At the PBEsol level, a (0001)-oriented slab of Gd2O3 (gadolinium oxide) (thickness of about 12 Å, with substitution of the outermost O by Se) shows a calculated band gap of 0.75 eV.

At the LDA level, the (110) facet of Nb-Mo-Pt compound NbMo2Pt (Ama2) (10.2 Å thick film) shows a calculated band gap of 0.00 eV.

According to r2SCAN, Na5SbO5 (C2/m) has a calculated band gap of 2.44 eV.

At the HSE06 level, Cs2TlSb (cesium thallium antimonide) (Imm2) shows a calculated band gap of 0.49 eV.

According to HISS, the (001) facet of YZr4N4 (yttrium zirconium nitride) (I4/m) (4.5 Å thick film) has a calculated band gap of 0.00 eV.

At the HSE06 level, the (100) surface of GaAl2N3 (I-4m2) (6.3 Å film) shows a calculated band gap of 3.40 eV. As measured, GaAl2N3 (alloy, P63mc) has a band gap of 4.87 eV (film, optical transmittance and reflectance).

At the HSE06 level, Nb shows a calculated band gap of 0.00 eV. In experiments on it, the band gap is 0 eV (a metal, no gap).

According to HSE06, a (11-20)-oriented slab of Pd-Ag-Sn compound PdAgSn2 (≈10-Å-thick layer) has a calculated band gap of 0.00 eV.

According to r2SCAN+SOC, the (010) facet of Sr-Pd-Ag compound Sr2PdAg (P21/m) (9.2 Å thick film) has a calculated band gap of 0.00 eV.

At the evGW0@r2SCAN level, PbMg2SiP4 (I-4) shows a calculated band gap of 1.70 eV.

According to SOGGA, Co4Hf6Si3Ge3 (Amm2) has a calculated band gap of 0.00 eV.

At the WC level, La3Rh2Ga3 (P-62m) shows a calculated band gap of 0.00 eV.

At the PBEsol+U+SOC level, the (110) facet of Gd-Ag-Zn compound Gd2AgZn (P4/mmm) (7.6 Å thick film) shows a calculated band gap of 0.00 eV.

According to HSE06, the (100) facet of Ti-In compound TiIn (Pmma) (9.7 Å thick film) has a calculated band gap of 0.00 eV.

According to GFN1-xTB (tight binding), SiC (P42/mnm) has a calculated band gap of 3.01 eV. Experimentally, SiC (2H, P63mc) has a band gap of 3.3 eV (indirect).

At the HSE06 level, a (010)-oriented slab of IrTe5 (iridium telluride) (thickness of about 8 Å, with substitution of the outermost Te by Se) shows a calculated band gap of 0.00 eV.

According to HSE06, BaLaPd2Ga2 (P-3m1) has a calculated band gap of 0.00 eV.

According to HISS, a 2D sheet of Bi2Cu2O2SSe (P4mm) (3L) has a calculated band gap of 0.00 eV. Experimentally, bulk BiCuOS0.5Se0.5 (alloy, P4/nmm) has a band gap of 0.89 eV (infrared diffuse reflectance).

According to HSE06, Sn7Au6In2Sr4Ge (I-42m) has a calculated band gap of 0.00 eV.

According to HSE06, the (010) facet of Y2S3 (yttrium sulfide) (Pnma) (3.8 Å thick film) has a calculated band gap of 3.81 eV. In experiments on bulk Y2S3 (monoclinic, P21/m), the band gap is 2.58 eV.

According to PBEsol, K2TeCl4I2 (I4/mmm) has a calculated band gap of 1.56 eV.

At the HSE12s level, a sheet of ZrSnSe4 (P21/m) (2 layers) shows a calculated band gap of 1.34 eV.

According to optB86b-vdW, TaZn3 (P63/mmc) has a calculated band gap of 0.00 eV.

According to HSE06, the (100) facet of Ba-Ni-Ga compound BaNiGa3 (I4mm) (4.4 Å thick film) has a calculated band gap of 0.00 eV.